{"compound": "tetragonal MgCd4Se5", "space_group": "I-4m2, no. 119", "system": "on the lattice of MgCd4S5", "method": "N12-SX", "theoretical band gap [eV]": 2.3}
{"compound": "rhombohedral MgHg5ZnTe7", "space_group": "R3m, no. 160", "method": "PBEsol+U", "theoretical band gap [eV]": 0.0}
{"compound": "hexagonal Ti2AgPdGa2", "space_group": "P-6m2, no. 187", "method": "SCAN", "theoretical band gap [eV]": 0.0}
{"compound": "tetragonal AgInGa4S4Se4", "space_group": "P-42m, no. 111", "system": "+2.25% shear strain between [110] and [001]", "method": "r²SCAN+D4", "theoretical band gap [eV]": 0.8}
{"compound": "monoclinic CaSnP2O8", "space_group": "C2/m, no. 12", "method": "WC", "theoretical band gap [eV]": 3.7}
{"compound": "tetragonal CuIn4AlS8", "space_group": "P-42m, no. 111", "method": "HSE06", "theoretical band gap [eV]": 1.7}
{"compound": "monoclinic BaBi2O4", "space_group": "C2/m, no. 12", "method": "HSE06+D3(BJ)", "theoretical band gap [eV]": 3.7}
{"compound": "beta-ZrSi", "space_group": "Cmcm", "method": "HSE06", "theoretical band gap [eV]": 0.0, "experiment": "ZrSi (B27, Pnma): band gap = 0 eV (metallic, no gap)"}
{"compound": "orthorhombic TiAgInSn", "space_group": "Pmmm, no. 47", "system": "on the lattice of ZrAgInSn", "method": "WC", "theoretical band gap [eV]": 0.0}
{"compound": "rhombohedral Ti3S5Se", "space_group": "R3, no. 146", "system": "on the lattice of Hf3S5Se", "method": "HSE06+D3(BJ)", "theoretical band gap [eV]": 0.9}
{"compound": "orthorhombic VNiIrPt", "space_group": "Pmmm, no. 47", "method": "HISS", "theoretical band gap [eV]": 0.0}
{"compound": "SrZn", "space_group": "Cmcm", "system": "on the lattice of SrAl", "method": "AM05", "theoretical band gap [eV]": 0.0}
{"compound": "tetragonal silver zinc phosphate (AgZnPO4)", "space_group": "I-4, no. 82", "system": "-1.6% biaxial strain in the (001) plane", "method": "revM06", "theoretical band gap [eV]": 5.8}
{"compound": "orthorhombic BaSrPdAg", "space_group": "Amm2, no. 38", "method": "OFR2", "theoretical band gap [eV]": 0.0}
{"compound": "InAl2P2Sb", "space_group": "I-4m2", "method": "CAM-B3LYP", "theoretical band gap [eV]": 4.5}
{"compound": "hexagonal GST147", "space_group": "P-3m1, no. 164", "method": "B1WC", "remark": "doubtful", "theoretical band gap [eV]": 0.8, "experiment": "GeSb4Te7 (amorphous): optical gap = 0.5 eV (film, optical transmission)"}
{"compound": "SiSn", "space_group": "P-6m2", "system": "+0.8% biaxial strain in the (0001) plane", "method": "r²SCAN", "theoretical band gap [eV]": 0.3}
{"compound": "Ba3TiSn2O9", "space_group": "P-3m1", "method": "LDA+U", "theoretical band gap [eV]": 2.5}
{"compound": "Hf2Cr3Mn", "space_group": "R-3m", "system": "+3.6% uniaxial strain along [11-20], other dimensions held", "method": "LDA (VWN)", "theoretical band gap [eV]": 0.0}
{"compound": "tetragonal AlGaN2", "space_group": "P-4m2, no. 115", "system": "4 + 4 superlattice", "method": "LDA", "theoretical band gap [eV]": 2.6}
{"compound": "orthorhombic MgZn3O4", "space_group": "Pmm2, no. 25", "method": "HSE06", "theoretical band gap [eV]": 3.0, "experiment": "Mg0.25Zn0.75O (alloy, wurtzite, P63mc): band gap = 3.8 eV (film, 300 K, optical absorption)"}
{"compound": "tetragonal Mg4SSe2Te", "space_group": "P-4m2, no. 115", "method": "r²SCAN0", "theoretical band gap [eV]": 3.8}
{"compound": "orthorhombic caesium nitrite (CsNO2)", "space_group": "Imm2, no. 44", "method": "HSE06", "theoretical band gap [eV]": 4.4}
{"compound": "NbWMo4", "space_group": "Cmmm", "method": "PBEsol+DMFT", "theoretical band gap [eV]": 0.0}